Computed values

Q: What does PET-MAD-S 1.6 (machine-learned potential) give for GeSiO4 (P21) (+3% biaxial strain in the (001) plane)?
A: The average volume per atom is 15.3 Å^3/atom.

Task: estimate the GGA-PBEsol result for GdGaAl2O6 (Cm, monoclinic).
Answer: magnetic moment per atom 0.70 μB per atom

Q: What does GGA-PBE give for ordered Ge0.25Sn0.75S1.75Te0.25 (R3m, rhombohedral)?
A: The average volume per atom is 24.8 Å^3/atom.

Q: What does GGA-PBE give for Mn2AgZn (P4/mmm, tetragonal) (remark: not the ground state)?
A: The magnetic moment per atom is 1.75 μB per atom.

Task: estimate the PET-MAD-S 1.6 (machine-learned potential) result for Al (Fm-3m).
Answer: average volume per atom 15.9 Å^3/atom
Measurements on it find a volume of 16.41 Å³/atom (diffraction).

Q: What does GGA-PBEsol give for wurtzite GaSb (P63mc, hexagonal) (ε_[11-20] = +1.2%, uniaxial)?
A: The average volume per atom is 28.7 Å^3/atom.

Task: estimate the HSE06@PBE result for Ge2SiN4 (Cc, monoclinic) (shear strain of +2.4% between the [100] and [010] directions).
Answer: calculated lowest direct bandgap 3.834 eV

Q: What does SevenNet-l3i5 (machine-learned potential) give for Sr2SbVO6 (Pm, monoclinic) (ε_[100] = +1%, uniaxial)?
A: The energy relative to the unstrained structure is 0.493 meV/atom and the uniaxial tensile stress (negative in compression) is 0.967 GPa.

Task: estimate the SevenNet-0 (machine-learned potential) result for Tl6Sb5Bi (P-4m2) (-2% uniaxial strain along [100]).
Answer: average volume per atom 39.5 Å^3/atom

Task: estimate the rev-vdW-DF2 result for SnBrI (P3m1, trigonal).
Answer: calculated lowest direct bandgap 1.838 eV

Q: What does MACE-MPA-0 (machine-learned potential) give for Mg2ZrO4 (Fd-3m, cubic)?
A: The speed of sound (longitudinal, polycrystalline) is 7.029 km/s, the shear sound speed (polycrystalline) is 3.604 km/s and the Debye temperature derived from elastic moduli is 527.3 K.

Q: What does r²SCAN give for MgPtAs2 (R3m, rhombohedral)?
A: The electronic density of states near the Fermi level (within about 0.2 eV) is 0.537 states/eV per atom and the average Fermi velocity is 4.742 10⁵ m/s.

Task: estimate the DFT-LDA result for ordered WGe0.5Si1.5 (I41md, tetragonal).
Answer: average volume per atom 13.6 Å^3/atom

Task: estimate the optB88-vdW result for NbRu2IrO8 (Imm2) (at 10 GPa).
Answer: electronic density of states near the Fermi level (within about 0.4 eV) 0.457 states/eV per atom

Q: What does PET-MAD-S 1.6 (machine-learned potential) give for CsTi2CP (P4mm, tetragonal)?
A: The G_Hill is 9.99 GPa, the Hill-averaged Young's modulus is 27.90 GPa, the stiffness matrix element C11 is 101.2 GPa, the stiffness matrix element C12 is 55.76 GPa, the stiffness matrix element C13 is 13.36 GPa and the stiffness matrix element C33 is 64.69 GPa.

Task: estimate the MACE-MPA-0 (machine-learned potential) result for CuGaOSe (R3m, rhombohedral).
Answer: E_form -0.68 eV atom⁻¹

Q: What does PET-OMat-S (machine-learned potential) give for ordered Ge1.5Sn1.5N4 (Pm, monoclinic)?
A: The average volume per atom is 14.9 Å^3/atom.

Q: What does GGA-PBE give for PdSnSb2 (R3m) (+1.5% shear strain between [11-20] and [1-100])?
A: The electronic density of states near the Fermi level (within about 0.2 eV) is 0.403 states/eV per atom, the average Fermi velocity is 7.063 10⁵ m/s, the energy relative to the unstrained structure is 0.217 meV/atom and the σ_shear is 0.149 GPa.

Q: What does AM05 give for W3O8 (Cmmm) (+1.5% biaxial strain in the (001) plane, other dimensions held)?
A: The energy relative to the unstrained structure is 11.71 meV/atom and the average of the two in-plane principal stresses (tension taken as positive) is 10.29 GPa.

Task: estimate the GGA-PBEsol result for an ultrathin sheet of SnNiBr4.
Answer: average nearest-neighbor distance 2.608 Å, vertical distance between the top and bottom atoms 3.160 Å, length of lattice vector a 3.822 Å, b-axis lattice constant 7.130 Å and average Sn-site bond length (6 nearest neighbors) 2.951 Å

Task: estimate the mBJ result for CdSnSiGeO7 (P1, triclinic) (ε_[010] = +1.2%, uniaxial) (remark: doubtful).
Answer: hole conductivity effective mass (directional harmonic mean) 2.323 m0

Task: estimate the GGA-PBEsol result for Ta3Ag (Pm-3m).
Answer: crystallographic density D_x 15.58 g/cm^3, average nearest-neighbor distance 2.905 Å, length of lattice vector a 4.109 Å and average Ta-site bond length (12 nearest neighbors) 2.905 Å

Task: estimate the GGA-PBE result for ScGa2BN4 (Pm, monoclinic) (using the ScAl2BN4 cell parameters).
Answer: average nearest-neighbor distance 1.769 Å and average Ga-site bond length (4 nearest neighbors) 1.923 Å

Q: What does AM05 give for RbLiSO (P3m1, trigonal)?
A: The average volume per atom is 23.0 Å^3/atom.